First-principles data

crystal, symmetry, system, theory, remark, result, experiment
Hg2Ge2PAs3, C2, "+1% biaxial strain in the (001) plane, other dimensions held", SG4, -, energy difference ΔE with respect to the unstrained lattice 2.087 meV atom⁻¹; average in-plane stress (tensile positive) 1.459 GPa, -
C6H2I2N2O, P212121, -, rVV10, without LO-TO splitting, maximum zone-center phonon frequency (no LO-TO splitting) 3112 cm^-1, -
Pb6Mg2TeSSe6, I4mm, on the lattice of Pb6Cd2TeSSe6, HSE06 hybrid DFT, -, computed band gap Eg 0.66 eV, -
Cu2SnSe2Te, Imm2, -, r2SCAN meta-GGA, -, crystal density 5.892 g/cm^3; average distance from each atom to its closest neighbor 2.470 angstrom; length of lattice vector a 4.164 angstrom; unit-cell parameter b 12.31 angstrom; lattice parameter c 5.842 angstrom; mean Se-site bond distance (CN = 4) 2.460 angstrom, -
BaReF6, R-3m, -, SevenNet-0 (machine-learned potential), -, stiffness matrix element C44 12.80 GPa; Poisson's ratio (Hill) 0.393; longitudinal acoustic velocity (polycrystalline average) 3.278 km/s; transverse acoustic velocity vT in polycrystalline form 1.374 km/s; θD^el 185.6 K, -
W4IrPt3, Fmm2, +1.6% uniaxial strain along [010], r2SCAN meta-GGA, -, largest W–ligand distance in the first coordination shell 2.826 angstrom; average transverse strain -0.363 %, -
Ba2ScO4, I4/mmm, -, SevenNet-l3i5 (machine-learned potential), -, compression modulus 86 GPa, -
MnFe3Pd3Ni, Pmm2, +2.4% biaxial strain in the (001) plane, r2SCAN meta-GGA, -, net magnetization 1.88 Bohr magnetons per atom, -
NiPd4In, Cmmm, at 1.5 GPa, r2SCAN meta-GGA, -, electronic density of states near the Fermi level (within about 0.2 eV) 0.656 states/eV per atom; near-EF spin polarization -46.15 %; largest atomic spin magnetic moment 0.844 μ_B, -
V4Mo3Co, P4/mmm, -, DFT (PBEsol), -, computed band gap Eg 0.00 eV, -
Ag2CdBr2I2, P1, -, HSE06 hybrid DFT, -, crystal density 4.795 g/cm^3; average distance from each atom to its closest neighbor 2.718 angstrom; length of lattice vector a 6.221 angstrom; unit-cell parameter b 6.378 angstrom; lattice parameter c 7.767 angstrom; mean Cd-site bond distance (CN = 4) 2.724 angstrom, -
Lu3NiAl3Ge2, P-62m, on the lattice of Y3NiAl3Ge2, DFT (PBEsol), -, optical reflectance for 589 nm light 53.35 %; refractive index at 589 nm 4.010; imaginary part of the refractive index at 589 nm 3.046; refractive index at 193 nm 1.110; imaginary part of the refractive index at 193 nm 2.201, -
MgPt2Ni, P4/mmm, spins alternating (100) planes, HSE06 hybrid DFT, -, electronic density of states near the Fermi level (within about 0.4 eV) 0.359 states/eV per atom; largest atomic spin magnetic moment 1.019 μ_B, -
Sc3AuGa3Ge2, P-62m, on the lattice of Sc3NiGa3Ge2, DFT-LDA, -, computed band gap Eg 0.00 eV, -
HfFeAs, P-62m, -, r2SCAN meta-GGA, not the ground state; doubtful, atomic volume 15.2 Å3/atom, -
Zn3Be2S4Se, I-4m2, -, r²SCAN-L, doubtful: it includes the strain energy of another functional's geometry, ΔEf -0.96 eV atom⁻¹, -
Rb2K2CdBi2, R-3m, -1% biaxial strain in the (10-10) plane, HSE06 hybrid DFT, -, computed band gap Eg 0.83 eV, -
Zn5Cu, P4/mmm, -, r2SCAN meta-GGA, -, atomic volume 13.7 Å3/atom, -
Ni3N, P6322, "+1% uniaxial strain along [1-100], other dimensions held", r²SCAN+rVV10, -, electronic density of states near the Fermi level (within about 0.2 eV) 0.577 states/eV per atom, -
TiNbCo4, P4122, -, r2SCAN meta-GGA, doubtful, ΔEf -0.16 eV atom⁻¹, -
CaPd2Sn2, I4/mmm, -, DFT-LDA, -, electronic density of states near the Fermi level (within about 0.2 eV) 0.508 states/eV per atom, -
CuFeO2, C2/m, -, MACE-MPA-0 (machine-learned potential), doubtful, atomic volume 11.8 Å3/atom, CuFeO2 (R-3m): volume 11.41 Å³/atom (diffraction)
MgNi2Cl6, C2/m, -, PBEsol+SOC, -, largest atomic spin magnetic moment 1.427 μ_B; largest magnitude of the atomic orbital moment μL 0.128 μ_B, -
tetragonal SrZrO3, -, at 3 GPa, DFT-LDA, doubtful, hole effective mass (harmonic mean over directions) 0.783 m0, -